Compound	Space group	Case	Functional	Remark	Result	experiment
rhombohedral Lu6TeO12	No. 148	-	HSE06 hybrid DFT	-	ΔHf -3.21 eV atom⁻¹	-
monoclinic strontium molybdate	No. 15	using the HgMoO4 cell parameters	HSE06 hybrid DFT	-	calculated Eg (direct) 4.525 eV	-
YCd2NbO6	R3	-	DFT (PBEsol)	-	V/N 13.1 Å^3/atom	-
Sc3AlSi2	Immm	-	DFT-LDA	without LO-TO splitting	highest phonon wavenumber at q = 0 (without LO–TO splitting) 377 cm⁻¹	-
tetragonal ZnIn6SnN8	No. 111	-	DFT (PBEsol)	-	V/N 15.0 Å^3/atom	-
Cs2PoCl6	Fm-3m	-	DFT (PBEsol)	-	V/N 32.4 Å^3/atom	-
monoclinic ordered AgBiS1.5Se0.5	No. 5	-	evGW0@r2SCAN	-	calculated Eg (direct) 1.144 eV	-
defect chalcopyrite manganese thiogallate	-	-	SevenNet-0 (machine-learned potential)	-	V/N 22.5 Å^3/atom	MnGa2S4 (C2/c): volume 20.77 Å³/atom (diffraction)